DFT results

crystal, symmetry, system, measured, method, result
ordered Sn0.5Si0.5O2, "Cmmm, no. 65", "substitutional bismuth on the silicon site (Bi_Si), sublattice concentration 1/4", -, PBEsol, computed largest gap near EF 0.949 eV; computed E_LUMO − E_HOMO 0.000 eV
ordered InTe0.25Se0.5S0.25, "P3m1, no. 156", -, -, HSE06@PBE, computed largest gap near EF 0.743 eV; computed E_LUMO − E_HOMO 0.743 eV
ordered SnGe0.5Si1.5N4, "Imm2, no. 44", -, -, HSE06@PBE, computed largest gap near EF 2.520 eV; computed E_LUMO − E_HOMO 2.520 eV
Mg1 O6 Zn5, "Cm, no. 8", "neutral zinc self-interstitial (Zn_i), 24-site supercell", -, HSE06@PBE, computed largest gap near EF 1.675 eV; computed E_LUMO − E_HOMO 0.992 eV
Sc4InN5, R-3m, "Ca substituting for Sc (site 2 of 2), 8.33% Ca", -, TPSS, computed largest gap near EF 0.630 eV; computed E_LUMO − E_HOMO 0.000 eV
GeSi3, P3m1, "Ga substituting for Ge (site 3 of 3), 1 in 9", -, SCAN, computed largest gap near EF 0.366 eV; computed E_LUMO − E_HOMO 0.000 eV
CaMgO4, P21/c, "neutral Ca-on-Mg antisite, 24-atom cell", -, PBE, computed largest gap near EF 3.433 eV; computed E_LUMO − E_HOMO 3.433 eV
Ca1 O3 Zr1, "P3m1, no. 156", "substitutional hafnium on the zirconium site (Hf_Zr), +2% biaxial strain in the (0001) plane (indexed on the ordered cell), 1 in 6", -, HSE06@PBE, computed largest gap near EF 5.474 eV; computed E_LUMO − E_HOMO 5.474 eV
S8 Sn3 Zr1, "R-3m, no. 166", "substitutional arsenic on the sulfur site (As_S) (next to 3 Sn), sublattice concentration 1/16", -, PBEsol, computed largest gap near EF 0.400 eV; computed E_LUMO − E_HOMO 0.000 eV
ordered Sc0.5In0.25Al0.25N, "Cm, no. 8", -, -, LDA, computed largest gap near EF 1.213 eV; computed E_LUMO − E_HOMO 1.213 eV
Rb2Pt3S4, Fmmm, -, -, PBE0@PBE, computed largest gap near EF 3.196 eV; computed E_LUMO − E_HOMO 3.196 eV
β-RuP4, "P-1, no. 2", "neutral ruthenium vacancy (V_Ru) (site 1 of 2), 30-site supercell", "undoped RuP4 (h, triclinic, P-1): band gap = 0.64 eV (powder, 400 to 550 K, thermal gap, twice the resistivity activation energy, resistivity vs temperature)", r²SCAN, computed largest gap near EF 0.558 eV; computed E_LUMO − E_HOMO 0.000 eV
6H-SiC, -, -, "band gap = 3.0 eV (6H, 298 K)", MS2, computed largest gap near EF 2.333 eV; computed E_LUMO − E_HOMO 2.333 eV
ordered WSe1.75Te0.25, "Pm, no. 6", "neutral tellurium on the selenium site (Te_Se) (site 7 of 7), 24-site supercell", -, GFN1-xTB (tight binding), computed largest gap near EF 0.700 eV; computed E_LUMO − E_HOMO 0.700 eV
S1 Se1 W1, -, "neutral selenium vacancy (V_Se) in a sheet, 36-site supercell", -, HSE06@PBE, computed largest gap near EF 1.796 eV; computed E_LUMO − E_HOMO 1.796 eV
Al4 Mn1 Te8 Zn1, "P1, no. 1", -, -, HSE06, computed largest gap near EF 1.790 eV; computed E_LUMO − E_HOMO 1.790 eV; largest local spin magnetic moment μ_spin 4.405 Bohr magnetons
Ge1 N4 Si2, "P21/m, no. 11", -, -, AM05, computed largest gap near EF 3.617 eV; computed E_LUMO − E_HOMO 3.617 eV
Mg1 O3 Si1, "C2/m, no. 12", -, "Mg1 O3 Si1 (enstatite, Pbca): band gap = 8.8 eV (300 K, normal-incidence specular reflectance)", HSEsol, computed largest gap near EF 6.174 eV; computed E_LUMO − E_HOMO 6.174 eV
Al1 B1 N2, "Pm, no. 6", -, -, HSE06@PBE, computed largest gap near EF 2.694 eV; computed E_LUMO − E_HOMO 2.694 eV
zircon-type YAsO4, I41/amd, -, -, HSE06, computed largest gap near EF 5.675 eV; computed E_LUMO − E_HOMO 5.675 eV
ordered W0.5Mo0.5SSe, "P-6m2, no. 187", "neutral sulfur vacancy (V_S), 24-site supercell", "W0.5Mo0.5SSe (alloy, P63/mmc): optical gap = 1.74 eV (nanostructure, UV-Vis absorbance)", HSE06@PBE, computed largest gap near EF 0.777 eV; computed E_LUMO − E_HOMO 0.777 eV
ordered W0.25Mo0.75S1.75Te0.25, "P3m1, no. 156", "substitutional scandium on the molybdenum site (Sc_Mo) (site 3 of 3), sublattice concentration 1/9", -, PBE+D3(BJ), computed largest gap near EF 0.296 eV; computed E_LUMO − E_HOMO 0.000 eV
Al1 Ga1 O3, "R3c, no. 161", -, "Al1 Ga1 O3 (alloy, R-3c): band gap = 6.45 eV (film, XPS energy-loss onset)", PW91, computed largest gap near EF 4.012 eV; computed E_LUMO − E_HOMO 4.012 eV
CrF3, R-3c, "neutral F interstitial, 32-atom cell", -, PBEsol, computed largest gap near EF 0.472 eV; computed E_LUMO − E_HOMO 0.472 eV